NbCoSi (F4̄3m, #216) by BEEF-vdW → volume 15 A^3/atom
Mg₃PdZn₂ (P4/mmm, #123) by r2SCAN meta-GGA → DOS near EF (about ±0.2 eV) 0.265 states/eV per atom, direction-averaged Drude plasma frequency 7.125 eV, intraband plasma energy for polarisation parallel to the basal plane 7.332 eV, Drude plasma energy ħω_p along the c axis 6.690 eV, ρ × λ (directional average) 11.60 10⁻¹⁶ Ω m², ρλ figure of merit for basal-plane transport 11.24 10⁻¹⁶ Ω m²
ordered Mg₀.₅Zn₀.₂₅Cd₀.₂₅Se (Cm, #8), +3% equibiaxial strain in (010) by DFT (PBEsol) → volume 27 A^3/atom
HfPtS₄ (P3̄m1, #164) by r2SCAN+D3(BJ) (remark: without LO-TO splitting) → highest-frequency Γ mode without LO–TO splitting 343 cm⁻¹
Rh₃NiGa₂ (Cmmm, #65) by PBEsol+SOC → net magnetization 0.2 μ_B/atom
RbMgTlF₄ (I4mm, #107) by r2SCAN meta-GGA → direction-averaged hole mass mh (harmonic mean) 1.181 m0
ScRu₆P₄ (P6̄m2, #187) by AM05 → DOS near EF (about ±0.4 eV) 0.465 states/eV per atom
MgSc₂Ga (Fm3̄m, #225) by HSE03 → volume 20 A^3/atom
LaTi₂PdIr (I4mm, #107) by DFT (PBEsol) → DOS near EF (about ±0.2 eV) 0.776 states/eV per atom, Voigt–Reuss–Hill shear modulus 35.83 GPa, Young's modulus (Voigt–Reuss–Hill average) 98.17 GPa, single-crystal elastic constant C11 196.8 GPa, single-crystal elastic constant C12 90.51 GPa, single-crystal elastic constant C13 99.59 GPa
NaMnSb (P4/nmm, #129), uniaxial strain ∥ [100]: -1.5% by B3LYP → net magnetization 0.0 μ_B/atom
PdRhIn₂ (P4/mmm, #123) by DFT-LDA → formation enthalpy -0.5 eV per atom
SrC2 (P42/mnm) by BEEF-vdW (remark: without LO-TO splitting) → highest-frequency Γ mode without LO–TO splitting 1884 cm⁻¹; vs lab value: SrC2 (I4/mmm): highest zone-centre phonon 1847 cm⁻¹ (powder, Raman)
SrAuAs (P6̄m2, #187), fixed SrAuP cell by AM05 → lowest zone-center optical phonon frequency (negative if imaginary) 25.06 cm⁻¹
Mg₆Pd₂Al (P3̄m1, #164) by PET-MAD-S 1.6 (machine-learned potential) → Voigt–Reuss–Hill shear modulus 23.76 GPa, Young's modulus (Voigt–Reuss–Hill average) 63.28 GPa, single-crystal elastic constant C11 123.2 GPa, single-crystal elastic constant C12 42.24 GPa, single-crystal elastic constant C13 23.59 GPa, single-crystal elastic constant C33 138.9 GPa
BTe (Fmm2, #42) by r2SCAN+D3(BJ) → lowest zone-center optical phonon frequency (negative if imaginary) 86.51 cm⁻¹
FeO (Cmcm, #63) by r2SCAN meta-GGA (remark: doubtful: the run may have ended in a false, metastable or unconverged electronic or spin state) → DOS near EF (about ±0.4 eV) 0.642 states/eV per atom
ordered Ba₀.₂₅Ca₀.₇₅Te (P4/mmm, #123) by r2SCAN+D4 → formation enthalpy -1.9 eV per atom
ScZn₃ (P6₃/mmc, #194) by BLYP → DOS near EF (about ±0.2 eV) 0.496 states/eV per atom
YNiInSi₂ (I4̄m2, #119) by MACE-MPA-0 (machine-learned potential) → single-crystal elastic constant C44 20.38 GPa, VRH Poisson's ratio 0.365, longitudinal wave velocity of the polycrystalline aggregate 4.853 km s⁻¹, transverse sound velocity vt of the polycrystalline aggregate 2.234 km s⁻¹, elastic Debye temperature θD 287.3 K
Rh₇Ga (Fm3̄m, #225), fixed Co₇Ga cell by r2SCAN meta-GGA (remark: without LO-TO splitting) → highest-frequency Γ mode without LO–TO splitting 414 cm⁻¹
Ca₂Au₂SeTeF₂ (P4mm, #99) by DFT-LDA → formation enthalpy -1.9 eV per atom
YMg2SbO6 (R3), on the lattice of YCd2SbO6 by DFT (PBEsol) → lowest zone-center optical phonon frequency (negative if imaginary) 141.8 cm⁻¹, average electronic part of the relative permittivity 4.016, long-wavelength index of refraction (isotropic average) 2.004, optical birefringence (extraordinary minus ordinary) -0.038
CaP2 (P21/m) by MS0 (remark: doubtful: it includes the strain energy of another functional's geometry) → formation enthalpy -0.7 eV per atom
CuSi (Immm, #71) by DFT (PBEsol) → lowest zone-center optical phonon frequency (negative if imaginary) 92.32 cm⁻¹